Simulation summary

VCr2P (I-4) / DFT-PBE / modulus of rigidity: 94 GPa / Young's modulus E: 247 GPa
LaPt3 (P63/mmc) / DFT-r2SCAN / atomic volume: 19.1 Å^3/atom [expt.: LaPt3 (Pm-3m): volume = 16.91 Å³/atom (diffraction)]
tetragonal CmRu2Si2 (No. 139) / DFT-r2SCAN / ρ: 9.93 g/cm³ / energy above the lowest-energy combination of other phases: -160 meV/atom / cohesive energy Ec: 6.04 eV/atom / density of states at the Fermi energy: 0.46 per eV per atom
monoclinic Ni4Sb2O9 (No. 9) / r2SCAN+U / maximal altermagnetic spin-splitting energy: 0.18 eV / average altermagnetic (AM) splitting of opposite-spin bands: 0.031 eV / energy of the lowest non-altermagnetic order relative to the lowest altermagnetic order: 2.0 meV per magnetic atom
orthorhombic calcium cadmium chromium oxide Ca3CdCr8O16 (No. 25) / r2SCAN+U / net magnetization: 0.00 μ_B/atom
Li3Fe2O5 (C2/m) / PBE+U / ρ: 3.88 g/cm³
rhombohedral potassium calcium yttrium sulfide K2CaY2S5 (No. 160) / r2SCAN+rVV10 / atomic volume: 25.2 Å^3/atom
triclinic ferric oxide (Fe2O3) (No. 2) / r2SCAN+U / maximum local magnetic moment: 3.96 Bohr magnetons / magnetic polarization J: 0.00 T / E(lowest non-FM order) − E(FM): -175 meV per magnetic atom [expt.: Fe2O3 (α, corundum, R-3c): ordered moment = 5 μB (for Fe); Fe2O3 (γ, Fd-3m): saturation magnetisation = 0.5 T (powder, acicular recording particles, rounded value)]
rhombohedral Y3Pd2 intermetallic (No. 148) / DFT-r2SCAN / enthalpy of formation: -0.73 eV/atom
orthorhombic barium zinc phosphide Ba2ZnP2 (No. 72) / LAK / computed direct band gap: 1.30 eV
cubic uranium nickel antimonide U3Ni3Sb4 (No. 220) / DFT-PBE / atomic volume: 20.8 Å^3/atom
LiV(PO4)F (P-1) / DFT-r2SCAN / net magnetization: 0.25 μ_B/atom
tetragonal iron(II) oxide (FeO) (No. 84) / r2SCAN+U / atomic volume: 11.4 Å^3/atom [expt.: FeO (R-3m): volume = 10.04 Å³/atom (12 K, diffraction)]
cubic Ta2W intermetallic (No. 227) / DFT-PBE / net magnetization: 0.00 μ_B/atom
BaZr2N3I (P4/nmm) / r2SCAN+rVV10 / bulk modulus B: 54 GPa
tetragonal sodium tetrafluoroborate (NaBF4) (No. 88) / DFT-r2SCAN / computed energy gap: 9.08 eV